Computed values

Zn3AuSr(101) surface [I4mm, #107], terminated by a half layer of Sr over Zn and Au and, on the other side, terminated by a half layer of Sr over Zn and Zn / r²SCAN / averaged surface energy E_surf: 0.94 J/m^2 / average tensile surface stress (τ11 + τ22)/2: 0.0 N/m
m-zirconia, La-La pair (LaZr–LaZr) / HSE06 (remark: the host may rearrange around La_Zr–La_Zr(+2)) / defect magnetic moment μ in the q = +2 state: 2 μ_B
Sm2O2CN2 [P-3m1, #164], antisite O on the N sublattice (ON) / DD-RSH-CAM (remark: 4f levels left out) / trap level Et − Ev (-1/+1): 3.89 eV / trap depth Ec − Et (-1/+1): 2.21 eV / trap level Et − Ev (-2/-1): 5.79 eV / trap depth Ec − Et (-2/-1): 0.31 eV / trap level Et − Ev (-3/-2): 6.01 eV / trap depth Ec − Et (-3/-2): 0.08 eV
Ba0.5Ca0.5WO4 [C2/c, #15], random mixed crystal / r²SCAN / average barium–oxygen nearest-neighbour (NN) separation: 2.71 Å / average calcium–oxygen nearest-neighbour (NN) separation: 2.53 Å
zinc oxysulfate [P2_1/m, #11], substitutional Li impurity at the Zn site (LiZn), 2e site at (0.37, 0.25, 0.26), most favorable growth conditions for the defect / r2SCAN with HSE06 band edges (remark: further charges may be stable) / formation energy (charge 0, Fermi level at VBM): 1.61 eV / formation energy (charge -1, Fermi level at VBM): 2.93 eV
YSc3O6 [Ia-3], Mg on Sc's site / r2SCAN with HSE06 band edges / spectral width of the emission at T = 300 K (e⁻ capture, initial q = 0): 0.66 eV
hafnium molybdate [P-31c, #163], neutral O vacancy (VO), Wyckoff 12i, x = 0.05, y = 0.36, z = 0.8, oxygen-rich growth / r2SCAN+rVV10 / defect formation energy without geometry optimisation: 5.08 eV / ΔM_net: 0.0 μ_B
low quartz (silica), oxygen–silicon divacancy (VO–VSi) / r²SCAN (remark: a lower state of v_O–v_Si(+2) may be missing; v_O–v_Si(+2) may not be converged) / metastable trap level Et − Ev (+1/+2): 1.39 eV
AlGa7P8 [F-43m, #216], neutral Al vacancy (VAl), in the aluminum-rich limit / r²SCAN / defect formation enthalpy ΔHf: 5.3 eV
CaTi2O5 [Pbam], Ca vacancy, in the growth that favours it most / r2SCAN with HSE06 band edges / ΔHf (EF = E_VBM + Eg/2): 2.23 eV
V2O9Se2 [P2_1/c, #14] / r2SCAN+rVV10 / average volume per atom: 13 Å^3/atom [experiment: volume = 13.23 Å³/atom (293 K, diffraction)]
wurtzite gallium nitride [P6_3mc, #186], C-F pair (CN–FN) / r²SCAN / trap level Et − Ev (+1/+2): -0.28 eV / trap level Et − Ev (-1/+1): 2.44 eV